Compound	Symmetry	Case	experiment	Functional	Calculated band gap [eV]
MoO3	Pnna	-	MoO3 (orthorhombic alpha-MoO3, Pnma): band gap 3.2 eV	HSEsol	2.99
HgGa4P4Se	R3m	+0.75% biaxial strain in the (0001) plane	-	DD-r2SCANH+SOC	1.61
hexagonal MoTe2	-	sheared by +2.4% between the [11-20] and [0001] axes	unstrained MoTe2 (2H hexagonal, P63/mmc): band gap 0.83 eV	vdW-DF-cx	0.63
ordered In0.25Ga0.75As	Pmm2	(010) in-plane biaxial strain of +1%	In0.25Ga0.75As (alloy, F-43m): band gap 1.18 eV (film, strained on GaAs, optical measurement)	HISS	1.29
ScTi5	P-62m	-	-	M06-SX	0.00
Pd	R-3m	-	Pd (Fm-3m): band gap 0 eV (a metal, no gap)	DFT-HSE06	0.00
Ga3Al2N2P3	I-4m2	-	-	HSEsol	0.72
AgAlSiTe4	I-4	-	-	DFT-HSE06	1.91